Simulation summary

Formula & Symmetry & Case & Method & Remark & Result & measured \\
\hline
Ga2AlSbAs2 & Imm2 & (010) surface, 12.5 Å film & PBE & - & ionization potential 4.73 eV & - \\
(001) B1 PbS surface & - & 8.8-Å-thick slab & LDA & - & surface energy γ 0.45 J/m² & - \\
WMo & Imma & (001) surface, 8.9 Å film & r2SCAN & - & theoretical E_g 0.00 eV & - \\
Nb₂WMoS₈ (niobium tungsten molybdenum sulfide) & Pmm2, orthorhombic & V_Nb (q = 0) (site 2 of 2), 24 atoms per supercell & r2SCAN+rVV10 & - & density of states within about 0.4 eV of the Fermi energy 0.278 states/eV per atom & - \\
InGaZnO4 & R3m & Al substituting for Zn, 1 in 4 & PBEsol & - & ΔE_sub -2.80 eV & - \\
(001) B1 ZrN surface & - & 11.4-Å-thick slab & LDA & - & density of states within about 0.2 eV of the Fermi energy 0.346 states/eV per atom & - \\
alpha-PbO & P4/nmm & sheet, 1 layer & WC & - & theoretical E_g 2.71 eV & bulk PbO (α, P4/nmm): band gap 1.96 eV (direct) \\
CoNiSi₂ (cobalt nickel silicide) & Pmm2, orthorhombic & (110) surface plane, 4.4-Å-thick slab & PBE & - & theoretical E_g 0.00 eV & - \\
ordered CdS₀.₅Se₀.₅ & P3m1, trigonal & Sᵢ (q = 0), 36 atoms per supercell & r2SCAN & - & maximum atomic displacement in the host lattice 1.109 Å & - \\
AlInPAs & Pm, monoclinic & Sn_As (site 2 of 3), substitution level 1/6 & PBEsol & doubtful: it includes the strain energy of another functional's geometry & ΔE_sub 1.82 eV & - \\
(101̄0) wurtzite InP surface & - & 14.3-Å-thick slab & r2SCAN & - & theoretical direct band gap 1.426 eV & InP (P63mc): band gap 1.42 eV (nanostructure, 300 K, photoluminescence) \\
Hf2ZrTiS8 & P2/m & - & PBE+D3(BJ) & - & heat of formation -1.61 eV per atom & - \\
ordered PbS₀.₅Se₀.₅ & R3̄m, rhombohedral & S_Se (q = 0), 28-atom simulation cell, with respect to the elemental phases & PET-OMAD-S (machine-learned potential) & - & formation energy E_f -0.02 eV & - \\
VWN₂ (vanadium tungsten nitride) & Imm2, orthorhombic & (100) surface plane, 5.7-Å-thick slab & r2SCAN & - & theoretical E_g 0.00 eV & - \\
Si4CGe3 & Amm2 & neutral Ge interstitial, 32-atom cell, from the pure elements & PBE+D3 & doubtful: it includes the strain energy of another functional's geometry & formation energy E_f 0.41 eV & - \\
ZrTiN2 & P4/mmm & (110) surface, 4.4 Å film & r2SCAN & - & density of states within about 0.2 eV of the Fermi energy 0.557 states/eV per atom & - \\